{"compound": "ordered CdSb₀.₅As₀.₅", "space_group": "Pca2₁", "method": "phonons at Γ and the response to a field (r2SCAN+rVV10)", "relative permittivity ε_r (static, AMSET input)": 29.4, "effective polar-optical-phonon (POP) energy [meV]": 11}
{"compound": "C₁₇H₅₀Br", "space_group": "P1", "method": "r2SCAN+rVV10", "remark": "the magnetic order is undecided", "maximum atomic magnetic moment μ_max [μB]": 0.24, "μ_0M_s [T]": 0.01, "abs(P(E_F)) [%]": 72}
{"compound": "InSiSe₃", "space_group": "P3̄1m", "method": "r2SCAN+rVV10", "E_exfol [meV/Å²]": 16.7}
{"compound": "orthorhombic LiO₂", "method": "r2SCAN, harmonic", "softest optical mode frequency at the Γ point (r2SCAN, negative for an unstable mode) [cm-1]": 158, "r2SCAN maximum zone-center phonon frequency without the nonanalytic correction [cm-1]": 1247, "ω_min at cell-doubling q-points (r2SCAN, negative if imaginary) [cm-1]": 103, "wavenumber of the largest imaginary mode at the r²SCAN level (written as negative, 0 if absent) [cm-1]": 0, "maximum phonon frequency (r2SCAN) [cm-1]": 1247, "average phonon frequency (r2SCAN) [cm-1]": 391}
{"compound": "ReInCsO₄Br₃", "space_group": "P1", "method": "HSE06", "computed energy gap [eV]": 4.53}
{"compound": "Mo₂CH", "space_group": "R3̄m", "method": "r²SCAN", "magnetic moment [μB/atom]": 0.00}
{"compound": "wurtzite MgTe", "space_group": "P63mc", "method": "r²SCAN", "computed energy gap [eV]": 3.16, "expt.": "band gap = 3.49 eV (β, wurtzite, direct)"}
{"compound": "ordered Cd₀.₅Zn₀.₅Sb₂ (104) surface", "space_group": "P4₁", "method": "r2SCAN+rVV10", "remark": "may be polar", "surface energy per unit area [J/m²]": 0.54}
{"compound": "ScAl3O6", "space_group": "Cm", "method": "HSE06", "computed minimum direct energy gap [eV]": 6.37}
{"compound": "Ba2InNbO6", "space_group": "Fm-3m", "method": "r²SCAN", "calculated density [g/cc]": 6.70, "formation energy ΔE_cp relative to the most competing phases [meV per atom]": -61, "cohesive energy [eV/atom]": 5.90}
{"compound": "RhTe₂", "space_group": "P3̄m1", "method": "LDA", "shear modulus of elasticity [GPa]": 28, "Young's modulus [GPa]": 74}
{"compound": "La2GeTe7", "space_group": "Cmm2", "method": "vdW-DF-cx", "calculated density [g/cc]": 6.72, "formation energy ΔE_cp relative to the most competing phases [meV per atom]": 30, "density of states at the Fermi level [per eV per atom]": 0.33}
{"compound": "InCs₆Sb₃", "space_group": "P2₁/m", "method": "HSE06", "computed energy gap [eV]": 1.25}
{"compound": "Ba₂Ge₄Te₃Se₇", "space_group": "Cc", "method": "r2SCAN+rVV10", "magnetic moment [μB/atom]": 0.00}
{"compound": "alpha-BeH2", "space_group": "Ibam", "system": "(110) surface", "method": "r²SCAN", "ionisation energy [eV]": 7.69}
{"compound": "MoSeS", "space_group": "P3̄m1", "method": "TASK", "computed offset of the lowest direct gap above the band gap from the TASK meta-GGA [eV]": 0.66}
{"compound": "Mg3WON3", "space_group": "Pm-3m", "method": "r²SCAN", "photon-energy span of the optically clear window above the lowest-lying plasmon mode [eV]": 0.47, "spectral width of the hyperbolic region [eV]": 0.00, "metric chroma (C*)": 27, "CIE L*": 39, "redness (a*)": -8, "CIE 1976 colour parameter b*": -25}
{"compound": "Nb₂ON₂F", "space_group": "C2/m", "method": "r²SCAN", "spectral width of the hyperbolic region [eV]": 1.02, "metric chroma (C*)": 16, "CIE L*": 49, "redness (a*)": 14, "CIE 1976 colour parameter b*": -7, "minimum plasma energy over polarizations [eV]": 0.75}
{"compound": "AgTmSe₂", "space_group": "P3̄m1", "system": "carriers: holes", "method": "PBEsol, with the gap widened to HSE06's", "remark": "4f levels left out", "high-frequency dielectric constant with the band gap corrected to the HSE06 value": 8.9, "static dielectric constant with the band gap corrected to the HSE06 value": 43.3}
{"compound": "Nb₇Cu₃O₁₉ (201̄) surface", "space_group": "C2", "method": "r2SCAN+U", "remark": "may be polar", "surface energy per unit area [J/m²]": 0.91}
{"compound": "KNaSrHgSbAs", "space_group": "Pmc21", "method": "r2SCAN+rVV10", "E_f [eV/atom]": -0.77}
{"compound": "AlNi₄Si₃", "space_group": "R3", "system": "start: r²SCAN", "method": "G0W0 from r2SCAN", "excited-electron lifetime at 2 eV from one-shot GW [fs]": 9.1, "λ_IMFP of electrons at an energy of 2 eV (G0W0) [nm]": 6.2, "G0W0 hole lifetime at 2 eV [fs]": 11.0, "hole IMFP at 2 eV (G0W0) [nm]": 1.3, "λ_IMFP of electrons at an energy of 5 eV (G0W0) [nm]": 2.2}
{"compound": "PdAs₂O₆", "space_group": "P3̄1m", "method": "r²SCAN", "magnetic moment [μB/atom]": 0.00}
{"compound": "YLaB₄C₄", "space_group": "P4/mbm", "method": "r²SCAN", "reflectivity difference ΔR between polarisations at λ = 633 nm [points]": 9, "⟨ε_2^inter⟩ (λ = 800–2500 nm)": 7.1, "average C_abs/V of a small sphere in water (λ = 700–1350 nm) [μm² per μm³]": 19.8, "average C_abs/V of a small sphere in water (λ = 400–700 nm) [μm² per μm³]": 18.7}
{"compound": "HgSr₂As₂", "space_group": "Cmc2₁", "method": "r2SCAN+rVV10", "computed energy gap [eV]": 0.41}
{"compound": "cubic MnSrO₃", "method": "HSE06", "computed minimum direct energy gap [eV]": 1.93, "expt.": "MnSrO3 (4H hexagonal perovskite, P63/mmc): band gap = 2.5 eV (film, UV-Vis transmission)"}
{"compound": "SnIn₂ZnN₄", "space_group": "I4̄", "method": "r2SCAN+rVV10", "calculated density [g/cc]": 6.77, "formation energy ΔE_cp relative to the most competing phases [meV per atom]": 15, "cohesive energy [eV/atom]": 3.84}
{"compound": "TcTa", "space_group": "Pm3̄m", "method": "r²SCAN", "spectral width of the hyperbolic region [eV]": 0.00, "metric chroma (C*)": 6, "CIE L*": 83, "redness (a*)": -3, "CIE 1976 colour parameter b*": 4, "minimum plasma energy over polarizations [eV]": 5.40}
{"compound": "Li2VF6", "space_group": "R-3", "method": "r2SCAN+U+rVV10", "remark": "the magnetic order is undecided", "magnetic moment [μB/atom]": 0.11}
{"compound": "ordered Hf₀.₅Ti₀.₅O₂", "space_group": "P1̄", "method": "the Bethe-Salpeter equation (on r2SCAN's bands)", "lowest singlet exciton binding energy from the Bethe–Salpeter equation [eV]": 0.951, "exciton singlet–triplet splitting [meV]": 72.2, "lowest bright exciton oscillator strength for optimally polarised light [per nm³]": 0.7, "total oscillator strength of the lowest bright exciton [per nm³]": 0.24, "E(first non-dark singlet) − E(S_1) [meV]": 69, "E(first bright exciton) − E(S_1) [meV]": 143}
{"compound": "Rb₃Ba₂W₂O₁₂As", "space_group": "P2₁/m", "method": "r2SCAN0", "average volume per atom [Å³ per atom]": 20.5}
{"compound": "Chevrel-phase Mo₆ThS₈", "system": "gap: G0W0, wavelength: 589, thickness: 100", "method": "an independent-particle absorption spectrum (r2SCAN, shifted to G0W0's gap)", "computed blueshift of the optical absorption onset from the electronic band gap [eV]": 0.21, "real part of the complex refractive index at 589 nm": 4.78, "Δn at 589 nm": 0.077}